crystal, symmetry, theory, volume per atom [Å³/atom], measured
hexagonal Mo3Se4, "P63/m, no. 176", r²SCAN, 20.9, Mo3Se4 (R-3): volume = 21.06 Å³/atom (diffraction)
hexagonal Cs5SeI3, "P63cm, no. 185", r2SCAN+rVV10, 51.7, -
Mg5As2O10, P-1, GGA-PBE, 11.1, -
cubic VCo2Be, "Fm-3m, no. 225", r²SCAN, 10.3, -